DFT results

According to DFT-HSE06, In₂Ga₃P₃Te₃ in No. 25 (remark: doubtful) has a calculated bandgap of 0.20 eV.
According to DFT-PBEsol, IrPd in No. 166 has a ρ(300 K) of 8.9 uOhm cm.
At the DFT-r2SCAN level, CaAg2Se2 in P-3m1 shows a volumetric mass density of 5.925 g/cc, a nearest-neighbor distance averaged over all atoms of 2.794 angstrom, a cell parameter a of 4.337 angstrom, a cell parameter along the c axis of 7.121 angstrom and a mean distance between the selenium site and the 7 closest atoms of 2.850 angstrom.
According to optPBE-vdW, BaCuPF in No. 129 (on the lattice of BaMnPF) has a DOS near E_F (about ±0.2 eV) of 0.522 states/eV per atom.
At the PET-OMAD-S (machine-learned potential) level, Pb3Hg2ZnS6 in P3m1 shows an E_f of -0.32 eV atom⁻¹.
According to DFT-PBEsol, Ba₂CaTe₃ in No. 164 has a calculated bandgap of 1.28 eV.
At the HSEsol level, HfSeHI in No. 8 shows a calculated bandgap of 2.43 eV.
According to DFT-HSE06, hcp Cd in P63/mmc (-0.75% uniaxial strain along [11-20]) has a calculated bandgap of 0.00 eV. As measured, unstrained Cd (P63/mmc) has a band gap of 0 eV (a metal, no gap).
According to r²SCAN+D3(BJ), CaY₂SnO₆ in No. 146 (remark: without LO-TO splitting) has a highest-frequency Γ mode without LO–TO splitting of 610 cm⁻¹.
According to PET-MAD-S 1.6 (machine-learned potential), CsAg₂F₃ in No. 71 has a lowest optical phonon frequency at Γ (imaginary shown as negative) of 26.39 cm⁻¹.
At the EAM (force field) level, ZrTiAg in No. 107 (+2% uniaxial strain along [100], other dimensions held) (remark: without LO-TO splitting) shows a highest-frequency Γ mode without LO–TO splitting of 214 cm⁻¹.
At the HISS+SOC level, CaB₂TiO₆ in No. 167 (on the lattice of CaB2HfO6) (remark: without LO-TO splitting) shows a highest-frequency Γ mode without LO–TO splitting of 1233 cm⁻¹.
According to DFT-r2SCAN, HfSiC2 in P3m1 has an orientationally averaged effective hole mass (harmonic average) of 1.052 m_0.
At the r²SCAN+D3(BJ) level, ScV₃O₄Cl₄ in No. 42 shows a volumetric mass density of 3.320 g/cc, a nearest-neighbor distance averaged over all atoms of 2.106 angstrom, a cell parameter a of 6.702 angstrom, a b-axis length of 7.581 angstrom, a cell parameter along the c axis of 15.89 angstrom and a mean Sc–neighbor distance (4 nearest neighbors) of 2.084 angstrom.
According to MGGAC, orthorhombic RuB₂ has a DOS near E_F (about ±0.2 eV) of 0.176 states/eV per atom.
At the DFT (LDA) level, LuCuGa in No. 194 shows a cell volume per atom of 16.9 Å^3/atom.
According to DFT-r2SCAN, ordered KAlSe₁.₅Te₀.₅ in No. 5 has a mean distance between the potassium site and the 4 closest atoms of 3.320 angstrom.
At the MACE-MPA-0 (machine-learned potential) level, VNi2Si2 in I4/mmm shows an elastic stiffness coefficient c11 of 100.6 GPa, an elastic stiffness coefficient c12 of 147.1 GPa, an elastic stiffness coefficient c13 of 106.1 GPa, an elastic stiffness coefficient c33 of 269.5 GPa and an elastic stiffness coefficient c44 of 55.55 GPa.
At the DFT-r2SCAN level, Ag₂CuAsSe₄ in No. 82 shows an E_f of -0.14 eV atom⁻¹.
At the DFT-PBEsol level, CsAlSe2 in Ama2 (on the lattice of CsAlTe2) shows a calculated bandgap of 2.38 eV.
According to DFT-r2SCAN, HZnOF in No. 62 has a lowest optical phonon frequency at Γ (imaginary shown as negative) of 71.20 cm⁻¹.
According to PET-OMat-S (machine-learned potential), MnCoNiSn in No. 216 (on the lattice of MnCoNiAl) (remark: without LO-TO splitting) has a highest-frequency Γ mode without LO–TO splitting of 291 cm⁻¹.
According to DFT-PBEsol, chalcopyrite BeSiN₂ (at 2.5 GPa) has a lowest optical phonon frequency at Γ (imaginary shown as negative) of 429.3 cm⁻¹, a direction-averaged lattice contribution to the thermal conductivity at 300 K of 202.6 W m-1 K-1, a κ_L perpendicular to c at 300 K of 192.3 W m-1 K-1, a κ_ph ∥ c at 300 K of 223.2 W m-1 K-1 and a directionally averaged lattice thermal conductivity at 300 K without isotope scattering of 212.9 W m-1 K-1.
At the DFT-PBEsol level, Zr₃N₂O₃ in No. 63 shows a cell volume per atom of 14.1 Å^3/atom.
According to DFT-HSE06, Ta2NbMo5 in C2/m has a DOS near E_F (about ±0.2 eV) of 0.411 states/eV per atom, a Hill shear modulus of 81.60 GPa, a modulus of elasticity (Hill average) of 221.1 GPa, a Poisson's ratio (Voigt–Reuss–Hill average) of 0.355, a polycrystalline longitudinal sound velocity of 5.503 km s⁻¹ and a polycrystalline transverse sound velocity of 2.610 km s⁻¹.
At the optB86b-vdW level, MnZnSe₂ in No. 115 (remark: not the ground state) shows a net magnetization of 1.25 μ_B/atom.
According to PBEsol+D3, GaAl₂P₂As in No. 119 has a cell volume per atom of 21.0 Å^3/atom.
At the DFT-HSE06 level, Y5Ge in C2/m shows an E_f of -0.18 eV atom⁻¹.
According to DFT (LDA), La₂YCu₃O₆ in No. 12 (remark: doubtful) has an orientationally averaged effective hole mass (harmonic average) of 1.674 m_0.
According to DFT-HSE06, MoPt₂Au₂ in No. 164 (remark: without LO-TO splitting) has a highest-frequency Γ mode without LO–TO splitting of 247 cm⁻¹.
At the DFT-PBEsol level, open-framework Si (Si24) in Cmcm (remark: without LO-TO splitting) shows a highest-frequency Γ mode without LO–TO splitting of 529 cm⁻¹. In the lab, Si (diamond cubic, Fd-3m) shows a highest zone-centre phonon of 520.4 cm⁻¹ (Raman spectroscopy).
According to DFT-r2SCAN, MoAlOCl₄ in No. 5 (on the lattice of MoTlOCl4) has a net magnetization of 0.43 μ_B/atom.